Crystal & Space group & Theory & Remark & Result & experiment \\
\hline
orthorhombic EuCdGeS$_4$ & Ama2 & HSE06+D3 & in its own antiferromagnetic order & net moment 0.00 μB per atom & - \\
tetragonal Fe$_2$As & P4/nmm & revTPSS & - & spin moment of Fe 1.96 μB & ordered moment 1.28 μB (for Fe, neutron diffraction) \\
tetragonal WSi2 & I4/mmm & RPBE & - & bulk modulus 213 GPa & bulk modulus 222 GPa \\
CuSe3Br & Pmna & r2SCAN+D4 & - & energy of formation -0.18 eV per atom & - \\